First-principles data

| formula | symmetry | case | experimental value | theory | remark | result |
|---|---|---|---|---|---|---|
| cubic trivanadium silicide | - | ε_biax = +0.5% in the (111) plane | - | r2SCAN | without LO-TO splitting | ω_max(Γ) 351 cm^-1 |
| PbSiGe₂ | R3m | - | - | LDA | - | softest optical mode frequency at q = 0 (negative if unstable) 50.14 cm^-1 |
| HMnO₂ | I4/m | - | HMnO2 (Pnma): volume = 8.72 Å³/atom (diffraction) | MACE-MPA-0 (machine-learned potential) | - | V/N 12 Å³ per atom |
| NiSb₂ (nickel diantimonide) | Pnnm | ε_biax = -2.4% in the (001) plane | - | MACE-MPA-0 (machine-learned potential) | - | energy relative to the unstrained structure 13.15 meV atom⁻¹; mean in-plane stress σ_∥ (positive = tensile) -4.317 GPa |